{"compound": "GaInBN3", "space_group": "P3m1", "method": "optB88-vdW", "calculated band gap [eV]": 0.8}
{"compound": "Ga₂Al₃BN₆", "space_group": "Cm", "method": "DFT (PBE)", "mean electron effective mass [m_e]": 0.29}
{"compound": "SnC₂O₆", "space_group": "C222", "method": "PBEsol+D3(BJ)", "calculated band gap [eV]": 2.0}
{"compound": "SiGe", "space_group": "P6̄m2", "system": "under biaxial strain of -0.8% in the (0001) plane", "method": "Tersoff (force field)", "energy relative to the unstrained cell [meV/atom]": 1.731, "mean in-plane stress, positive in tension [GPa]": -1.647}
{"compound": "RuNiSi2", "space_group": "Pmc21", "method": "DFT (PBE)", "volume [Å³/atom]": 13}
{"compound": "diamond (C)", "system": "under biaxial strain of +0.75% in the (111) plane", "method": "DFT (PBEsol)", "energy relative to the unstrained cell [meV/atom]": 2.181, "mean in-plane stress, positive in tension [GPa]": 9.259}
{"compound": "hafnium vanadium tin selenide (Hf₂VSnSe₈)", "space_group": "P3̄m1", "method": "PBE+D3(BJ)", "lattice constant a [Å]": 3.680, "lattice constant c [Å]": 23.82, "density [g/cm³]": 6.885, "mean distance to the nearest neighbour [Å]": 2.639, "shortest distance from Hf to its first shell of neighbours [Å]": 2.659, "longest distance from Hf to its first shell of neighbours [Å]": 2.661}
{"compound": "orthorhombic InS", "method": "GW (G0W0 from PBE)", "calculated smallest direct gap [eV]": 2.213, "expt.": "smallest direct gap = 2.58 eV (orthorhombic, single crystal, 10 K, optical absorption)"}